| Formula | Symmetry | System | Theory | Calculated smallest direct gap [eV] | measured |
|---|---|---|---|---|---|
| Li3Ag2AuF6 | C2/m | - | AK13 | 2.597 | - |
| RbCdSbBr3Cl3 | P1 | +1.6% uniaxial strain along [100], other dimensions held | AM05 | 3.187 | - |
| Ba1 Se6 Sr1 Y2 | Cm | - | optB88-vdW | 2.246 | - |
| Ge1 In1 S1 Sb1 | P3m1 | - | mBEEF | 0.850 | - |
| Ti3N4 | R-3m | - | SCAN0 | 1.477 | - |
| P1 Si1 | R-3m | +2% biaxial strain in the (0001) plane | sX-LDA | 1.739 | unstrained P1 Si1 (Cmc21): band gap 1.71 eV |
| Ir1 Li1 S2 | P-3m1 | - | r2SCAN | 1.576 | - |
| Mg2 O4 Pt1 | Pbam | - | PBEsol | 2.028 | - |